First-principles data

When L12 Sn3La (Pm-3m, no. 221) (+2.25% uniaxial strain along [001], other dimensions held) is calculated with GGA-PBEsol, the avg. NN distance rNN is 3.346 Å, the shortest Sn nearest-neighbour distance is 3.346 Å and the longest Sn–neighbour distance in the first coordination sphere is 3.384 Å.
We ran r2SCAN+rVV10 on SnVSe4 (P3m1, no. 156) and found that its net magnetization is 0.18 μB/atom.
When Fe4SiO8 (P-1) is calculated with r²SCAN, the net magnetization is 0.00 μB/atom.
When cubic GaAs is calculated with LDA, the mean atomic volume is 22.3 Å^3/atom. In experiments on it, the volume is 22.59 Å³/atom (diffraction).
When ordered GaP0.2As0.8 (R3m, no. 160) (+0.5% biaxial strain in the (0001) plane) is calculated with GGA-PBE, the energy difference ΔE with respect to the unstrained lattice is 0.437 meV per atom and the mean in-plane stress σ∥ (positive = tensile) is 0.739 GPa.
When ordered In0.5Ga0.5N (R3m, no. 160) is calculated with r²SCAN, the CBM effective mass is 0.07 mₑ.
We ran GGA-PBEsol on IrMo (P-6m2, no. 187) and found that its density ρ is 16.49 g cm⁻³, its avg. NN distance rNN is 2.727 Å, its cell length a is 2.748 Å, its c-axis lattice parameter is 4.437 Å and its mean Ir-site bond distance (CN = 12) is 2.738 Å.
When rocksalt RbF (Fm-3m, no. 225) is calculated with HSE06@PBE, the theoretical E_gap is 7.82 eV. Experiment gives it a band gap of 10.3 eV (NaCl structure).